## CuCo4Hf (F-43m)
r2SCAN meta-GGA results
unscreened plasma energy of free electrons: 4.22 eV
lowest plasmon: 9.99 eV
plasmonic quality −ε1/ε2 at 633 nm: 0.40
sunlight absorbed by an opaque piece: 36 %
daylight through a 10 nm film: 24 %
mean interband ε2 from 800 to 2500 nm: 53

## Al2Hg2Ac (P4/nmm)
r2SCAN meta-GGA results
unscreened plasma energy of free electrons: 4.72 eV
least unscreened plasma energy over polarisations: 3.78 eV
lowest plasmon: 10.59 eV
sunlight absorbed by an opaque piece: 40 %
daylight through a 10 nm film: 18 %
width of hyperbolic range: 0.00 eV

## In3PdCa2 (P63/mmc)
r2SCAN meta-GGA results
unscreened plasma energy of free electrons: 4.11 eV
least unscreened plasma energy over polarisations: 3.79 eV
lowest plasmon: 11.41 eV
plasmonic quality −ε1/ε2 at 633 nm: 0.59
sunlight absorbed by an opaque piece: 37 %
daylight through a 10 nm film: 32 %

## In4RuNiSr2 (Amm2)
r2SCAN meta-GGA results
unscreened plasma energy of free electrons: 3.77 eV
least unscreened plasma energy over polarisations: 2.56 eV
lowest plasmon: 11.70 eV
plasmonic quality −ε1/ε2 at 633 nm: 0.16
sunlight absorbed by an opaque piece: 42 %
daylight through a 10 nm film: 36 %

## Al2Au2Ag (P4/mbm)
r2SCAN meta-GGA results
unscreened plasma energy of free electrons: 6.64 eV
least unscreened plasma energy over polarisations: 6.09 eV
lowest plasmon: 13.90 eV
plasmonic quality −ε1/ε2 at 633 nm: 1.2
sunlight absorbed by an opaque piece: 23 %
daylight through a 10 nm film: 19 %

## InNi6Cr (P4/mmm)
r2SCAN meta-GGA results
unscreened plasma energy of free electrons: 3.23 eV
least unscreened plasma energy over polarisations: 2.81 eV
lowest plasmon: 12.39 eV
plasmonic quality −ε1/ε2 at 633 nm: 0.53
sunlight absorbed by an opaque piece: 32 %
daylight through a 10 nm film: 18 %

## Pb (Fm-3m)
r2SCAN meta-GGA results
unscreened plasma energy of free electrons: 9.43 eV
lowest plasmon: 12.53 eV
interband onset: 0.69 eV
plasmonic quality −ε1/ε2 at 633 nm: 0.41
sunlight absorbed by an opaque piece: 23 %
daylight through a 10 nm film: 14 %
lab value: plasma energy = 7.36 eV (Drude fit by eye to infrared optical constants)

## Ga5IrSc3 (Amm2)
r2SCAN meta-GGA results
unscreened plasma energy of free electrons: 2.60 eV
least unscreened plasma energy over polarisations: 1.72 eV
lowest plasmon: 15.17 eV
sunlight absorbed by an opaque piece: 46 %
daylight through a 10 nm film: 22 %
width of hyperbolic range: 0.00 eV